DFT results

| formula | symmetry | system | theory | remark | result | measured |
|---|---|---|---|---|---|---|
| Ba2AlSbO6 | P4/mmm, No. 123 | - | HSEsol | - | theoretical smallest direct gap 1.885 eV | - |
| GeSiO4 | Imm2, No. 44 | at p = 7.5 GPa | HSE06@PBE | - | theoretical smallest direct gap 6.261 eV | - |
| HgZnSe2 | P3m1 | +2.4% uniaxial strain along [1-100] | PBE0 | doubtful: the step to a band edge, which was taken from another method's bands, may not hold here | theoretical smallest direct gap 1.271 eV | - |
| ScY2AlO6 | P-6m2, No. 187 | - | PBEsol | - | theoretical smallest direct gap 3.060 eV | - |
| Sr2MgB2O6 | C2/m, No. 12 | ε_biax = +0.75% in the (010) plane | WC | - | theoretical smallest direct gap 4.394 eV | unstrained Sr2MgB2O6 (C2/m): optical gap 7.21 eV (single crystal, UV cut-off edge in transmission) |
| HgSc2S4 | P-42m, No. 111 | at the lattice parameters of HgGa2S4 | PBEsol | - | theoretical smallest direct gap 1.280 eV | - |
| Sc4InN5 | I4/mmm | - | mBJ | - | theoretical smallest direct gap 1.241 eV | - |
| 2H-tin disulfide | - | ε_biax = -0.8% in the (0001) plane | HSE06 | - | theoretical smallest direct gap 2.626 eV | unstrained SnS2 (P-3m1): smallest direct gap 2.88 eV (optical measurement) |
| Na3ClI2 | P-3m1 | +3% biaxial strain in the (0001) plane | GW (G0W0@LDA) | - | theoretical smallest direct gap 5.327 eV | - |
| Hf3ZrO8 | P1, No. 1 | [010], [001] shear strain component = +2.25% | optB88-vdW | - | theoretical smallest direct gap 3.902 eV | - |
| TiSi5N8 | I-4, No. 82 | at p = 6 GPa | HSE06 | - | theoretical smallest direct gap 4.335 eV | - |
| HfVO4 | P21, No. 4 | magnetic moments reversed on every other (010) plane | HSE06 | - | theoretical smallest direct gap 2.674 eV; maximum local spin moment 1.007 μ_B | - |
| monoclinic nickel diphosphide | - | - | PBE | - | theoretical smallest direct gap 0.452 eV | optical gap 0.73 eV (298 K) |
| ZnTe | F-43m | - | HSE06+D3(BJ) | - | theoretical smallest direct gap 2.281 eV | band gap 2.25 eV (sphalerite, at Γ) |
| SnZnO2 | P4mm, No. 99 | at p = 1 GPa | HSE06@PBE | - | theoretical smallest direct gap 2.276 eV | - |
| MgTiNi2Bi2 | R3m, No. 160 | - | LDA | doubtful: the gap is so narrow that the bands may be crossed or inverted | theoretical smallest direct gap 0.446 eV | - |